| crystal | symmetry | functional | mean atomic volume [Å3/atom] | measured |
|---|---|---|---|---|
| MnFeAu$_4$Zn$_2$ | #123 | PBEsol | 15.2 | - |
| SrZn$_5$ | #216 | MS-PBEl | 19.1 | SrZn5 (Pnma): volume = 19.59 Å³/atom (diffraction) |